[SCAN] NbIr3 in Pm-3m, +2% uniaxial strain along [111]: volume per atom = 14.5 Å3/atom; vs measured: unstrained NbIr3 (Pm-3m): volume 14.75 Å³/atom (diffraction)
[HISS] TiTa₂Si₃C₆ in P3m1, +1.2% [0001]/[112̄0] shear strain: calculated band gap = 0.00 eV
[MACE-MPA-0 (machine-learned potential)] Tl₂LaAcSe₃S in Pm: shear modulus (VRH average) = 16.22 GPa, Hill-averaged Young's modulus = 40.68 GPa, maximum zone-centre phonon frequency ω_max of the modelled cell = 197.3 1/cm, mixing enthalpy with respect to P2/m AcLaTl₂Se₄ and P2/m AcLaTl₂S₄ = 2.016 meV/atom, polycrystalline Poisson's ratio ν (Hill average) = 0.254, speed of sound (longitudinal, polycrystalline) = 2.758 km/s
[WC] ordered Sr₀.₅Ba₀.₅O₂ in C2/m: directionally averaged hole effective mass (harmonic mean) = 3.075 m₀
[PBEsol] Ga3AlPSb3 in Amm2, on the lattice of Ga3AlPAs3: lowest q = 0 optical phonon frequency ν_opt (minus sign if imaginary) = -48.79 1/cm
[N12] half-Heusler RuZrTe, +2.4% uniaxial strain parallel to [111]: calculated band gap = 1.04 eV
[PBEsol] ZnCuMgSr in R3m: directionally averaged resistivity–mean free path product = 13.04 10⁻¹⁶ Ω m², in-plane ρ0 × λ (⊥ c) = 11.80 10⁻¹⁶ Ω m², out-of-plane (c-axis) ρλ product = 16.50 10⁻¹⁶ Ω m², polycrystalline Poisson's ratio ν (Hill average) = 0.307, speed of sound (longitudinal, polycrystalline) = 3.810 km/s, vt (polycrystal) = 2.011 km/s
[DD-r2SCANH] tetragonal scheelite BiVO4 in I41/a, -2% biaxial strain in the (001) plane: calculated band gap = 3.52 eV
[r2SCAN+rVV10] Zn₄Au₃NiSr₂ in Amm2: volume per atom = 20.0 Å3/atom
[r2SCAN] MgLu2O4 in Fd-3m: calculated band gap = 4.19 eV
[PBEsol] SrCaPt3Zn in R3m, -0.75% uniaxial strain along [1-100]: lowest q = 0 optical phonon frequency ν_opt (minus sign if imaginary) = 75.44 1/cm
[SCAN] MoCs₂F₅ in P4/mmm (remark: not the ground state): calculated band gap = 2.07 eV
[r2SCAN] Cu₂NiBa in R3̄m: room-temperature resistivity = 12.5 micro-ohm cm
[AM05] Ga₂AlLa₃Sr₃Si₃ in C2 (remark: doubtful: it includes the strain energy of another functional's geometry): formation enthalpy = -0.54 eV per atom
[PET-OMat-S (machine-learned potential)] beta-Sn in I41/amd, +2.4% biaxial strain in the (100) plane: volume per atom = 29.0 Å3/atom; vs measured: unstrained Sn (I41/amd): volume 27.05 Å³/atom (diffraction)
[DD-r2SCANH] AlGa₃PAs₃ in Pmm2, -0.75% uniaxial strain parallel to [010]: calculated Eg (direct) = 1.951 eV
[r2SCAN] Ga5PAsSb3 in R3m, on the lattice of In5PAsSb3: lowest q = 0 optical phonon frequency ν_opt (minus sign if imaginary) = 35.99 1/cm
[PBEsol] Ni₃PtGe₂Si₂ in Amm2 (remark: without LO-TO splitting): ω_max(Γ) = 359 1/cm
[HSE06] Ga₂V₂Y in I4/mmm, pressurized to 10 GPa: volume per atom = 16.1 Å3/atom
[r2SCAN+SOC] ordered HfSi₀.₇₅Ge₀.₂₅ in Pm, at the lattice parameters of Pt₄Si₃Ge: electronic density of states near the Fermi level (within about 0.2 eV) = 0.250 states/eV per atom
[r2SCAN] TaNbC in Fmmm: electronic density of states near the Fermi level (within about 0.2 eV) = 0.447 states/eV per atom
[rVV10] Cd₂PbSrO₂S₂ in P3m1 (remark: without LO-TO splitting): ω_max(Γ) = 489 1/cm
[HSE06] ScNa₂AsS₄ in P2/m: volume per atom = 20.1 Å3/atom
[LDA] CaPbF6 in R-3 (remark: doubtful: it includes the strain energy of another functional's geometry): formation enthalpy = -2.88 eV per atom
[PET-MAD-S 1.6+D3(BJ) (machine-learned potential)] SrTeO₄ in P2/c (remark: without LO-TO splitting): ω_max(Γ) = 795 1/cm
[PBEsol] V₂GaInO₈ in C2/m: volume per atom = 12.5 Å3/atom
[HSE06+D3(BJ)] Bi₃SbSeTe₅ in Cm (remark: doubtful: it includes the strain energy of another functional's geometry): mixing enthalpy with respect to C2/m Sb₄SeTe₅ and C2/m Bi₄SeTe₅ = 3.985 meV/atom
[HISS+SOC] HfSb₂ in P4/nmm, +2.25% [110]/[001] shear strain: calculated band gap = 0.00 eV
[r2SCAN] Rh₃CoTa₂ in P1̄: volume per atom = 14.5 Å3/atom
[PBEsol] AlMoTaTi₃ in I4/mmm: electronic density of states near the Fermi level (within about 0.4 eV) = 1.219 states/eV per atom, shear modulus (VRH average) = 46.51 GPa, Hill-averaged Young's modulus = 126.2 GPa, elastic modulus C11 = 237.1 GPa, elastic modulus C12 = 92.01 GPa, elastic modulus C13 = 112.7 GPa
[PBEsol] ScY₂GaN₄ in Cm: formation enthalpy = -1.37 eV per atom
[AK13] 6H-ZnS: relative permittivity εr (electronic contribution, averaged over directions) = 4.784, long-wavelength refractive index n∞ averaged over polarisation directions = 2.187, birefringence Δn (ne − no) = 0.007; vs measured: ZnS (phase not stated): electronic permittivity 5.1; ZnS (wurtzite, P63mc): size of the birefringence 0.004 (single crystal, at 1400 nm); ZnS (zincblende, F-43m): refractive index 2.25 (at 10600 nm)